Measurements on FeO (Fm-3m) find a volume of 10.12 Å³/atom (298 K, diffraction). PET-OMat-S (machine-learned potential) gives FeO [Fm-3m] a volume of 10.6 Å³/atom.
r2SCAN+D3(BJ) predicts that a neutral Li interstitial in GaN [P63mc] (under +4.5% of biaxial strain in the (0001) plane, 36-atom cell, N-rich) (remark: doubtful: it includes the strain energy of another functional's geometry) has a formation energy of 1.39 eV.
GGA-PBEsol gives the MnNbAs2 (11-20) surface [P-3m1, trigonal] (3.4 Å thick film) a surface energy of 1.15 J/m2.
In experiments on NiGe (Pnma), the volume is 13.40 Å³/atom (diffraction). LDA predicts that NiGe [R-3m] has a volume of 12.3 Å³/atom.
GGA-PBE predicts that CuAu-I-type Ga2SbAs has a lattice constant a of 4.235 Å and a lattice constant c of 5.983 Å.
LDA predicts that a neutral tin-site vacancy (V_Sn) (site 4 of 5) in CdSn5S6 [Pm, monoclinic] (24-atom supercell, elemental reference states) (remark: doubtful: it includes the strain energy of another functional's geometry) has a formation energy of 1.89 eV.
GGA-PBEsol gives indium on the zinc site (In_Zn) (site 2 of 5) in MgZn5O6 [P3m1, trigonal] (1 out of 15) a lattice constant a of 3.271 Å, a lattice constant c of 15.71 Å, a mean distance from the doped site to its 4 nearest neighbours of 2.100 Å and a change in volume per atom of 2.291 %.
PBE+D3(BJ) gives a neutral tungsten-site vacancy (V_W) in NbWSe3Te [P3m1, trigonal] (24-atom host supercell) a mean outward shift of the defect site's first shell of neighbours of 0.017 Å and a largest shift of a host atom of 0.077 Å.
GGA-PBE gives Sc3TiN4 [Pm-3m, cubic] a volume of 11.0 Å³/atom.
revPBE gives rhombohedral BiAlO3 a computed band gap of 2.92 eV.
GGA-PBE predicts that gallium on the tin site (Ga_Sn) (site 3 of 3) in Ni2Au2In3Sn3 [P3m1, trigonal] (11.1% Ga-doped) has a density of states within about 0.4 eV of the Fermi level of 0.360 states/eV per atom.
r²SCAN predicts that a (001) film of GeO2 (roughly 11 Å in thickness, outermost O sites occupied by Se) has an electron affinity of 5.01 eV.
GGA-PBE gives the NiZnSn8 (100) surface [C222, orthorhombic] (9.7 Å thick film) a surface energy of 0.50 J/m2.
In experiments on Li2Sn5 (P4/mbm), the volume is 23.56 Å³/atom (diffraction). PET-OMAD-S (machine-learned potential) gives Li2Sn5 [P4/mbm, tetragonal] a volume of 22.9 Å³/atom.
GGA-PBE predicts that InGaPSb [P3m1, trigonal] (with -2.4% equibiaxial strain parallel to (0001) in the ordered crystal's frame) has a lattice constant a of 4.187 Å and a lattice constant c of 7.139 Å.
PET-MAD-S 1.6 (machine-learned potential) gives TaWCN [Cm, monoclinic] a transverse speed of sound in a polycrystal of 3.537 km/s and an elastic Debye temperature of 529.0 K.
HSE06@PBE gives the (110) surface of HfGeTe4 [Cmc21] (7.7 Å film) an electron affinity of 4.10 eV.
When RuAl (Pm-3m) is measured, the volume is 13.39 Å³/atom (diffraction). WC gives B2 RuAl a volume of 13.3 Å³/atom.
GGA-PBEsol predicts that the MgZnSe2 (11-20) surface [P3m1, trigonal] (8.3 Å thick film) has an ionization potential of 6.07 eV.
rVV10 predicts that a neutral Zr-on-Ti antisite in Zr3TiN4 [Pm-3m] (32-atom cell, from the pure elements) (remark: doubtful: it includes the strain energy of another functional's geometry) has a formation energy of -0.26 eV.
revTPSS gives H2Zn4AsPO10 [P1] (remark: doubtful: it includes the strain energy of another functional's geometry) an energy of mixing from HZn2PO5 and HZn2AsO5 in the P-1 structure of 2.263 meV/atom.
GGA-PBEsol gives the AlB2N2P (100) surface [Imm2, orthorhombic] (3.8 Å thick film) a density of states within about 0.2 eV of the Fermi level of 0.379 states/eV per atom.
r²SCAN gives the (001) surface of Ta2NbC3 [Immm] (9.4 Å film) a computed band gap of 0.00 eV.
GGA-PBE gives a neutral phosphorus-site vacancy (V_P) in SnP3 [R-3m, rhombohedral] (32-atom host supercell) a density of states within about 0.4 eV of the Fermi level of 0.247 states/eV per atom.
Experiment gives CdSe (P63mc) a shear modulus of 15 GPa (polycrystal, 298 K), a Young's modulus of 50 GPa and a Poisson's ratio of 0.37. MACE-MPA-0 (machine-learned potential) gives CdSe [Fm-3m] a shear modulus (Hill average) of 26.28 GPa, a Young's modulus (Hill average) of 68.32 GPa, an elastic constant C11 of 97.03 GPa, an elastic constant C12 of 36.89 GPa, an elastic constant C44 of 24.01 GPa and a Poisson's ratio (Hill average) of 0.300.
r²SCAN predicts that the Pt2NiCd (010) surface [C2/m, monoclinic] (8.3 Å thick film) has a density of states within about 0.2 eV of the Fermi level of 1.352 states/eV per atom.
GGA-PBEsol gives the (001) surface of LuNi4As2 [P42/mnm] (9.3 Å film) a work function of 4.45 eV.
LDA gives the Sc2AlN3 (110) surface [I4/mmm, tetragonal] (6.6 Å thick film) an ionization potential of 3.99 eV.
EAM (force field) gives Fe3Pt6Ni2Ag [C2/m, monoclinic] a transverse speed of sound in a polycrystal of 1.918 km/s and an elastic Debye temperature of 272.1 K.
GGA-PBEsol predicts that RhCo3 [P-6m2, hexagonal] has a magnetic moment of 1.38 μB/atom.
PET-OMat-S (machine-learned potential) predicts that the (11-20) surface of In4GaP2As3 [R3m] (4.2 Å film) has a surface energy of 0.38 J/m2.
PET-MAD-S 1.6+D3(BJ) (machine-learned potential) gives a sheet of Bi3SbTe6 [Pm] (2 layers) a cleavage energy of 0.34 J/m2.